Formula, Symmetry, System, Theory, Remark, Cell volume per atom [Å3/atom], experiment
X2-Y2SiO5, C2/c, -2% biaxial strain in the (001) plane, DFT (r2SCAN), -, 13, unstrained Y2SiO5 (C2/c): volume = 13.32 Å³/atom (diffraction)
Sc-Nb-Ru-In compound ScNbRuIn, P4mm, +1.6% strain applied along the [100] axis, PET-OMat-S (machine-learned potential), -, 19, -
Hf₃S₄Se₄W, Cc, -, DFT-PBEsol, -, 22, -
potassium gold cadmium sulfide (KAuCdS₂), P2/c, -0.5% strain applied along the [100] axis, DFT (r2SCAN), -, 26, -
Pt3Ni4Si, P4/mmm, at 9 GPa, DFT-PBEsol, -, 12, -
Nb-Mo compound Nb₇Mo, P4/mmm, -, PET-MAD-S 1.6 (machine-learned potential), -, 18, -
BZO, I4/mcm, -, DFT (r2SCAN), -, 15, BaZrO3 (Pm-3m): volume = 14.73 Å³/atom (diffraction)
calcium antimonide (CaSb), P6₃/mmc, under biaxial strain of +4.5% in the (0001) plane, SG4, "doubtful: the k-mesh, or the interpolation on it, may be too coarse", 34, -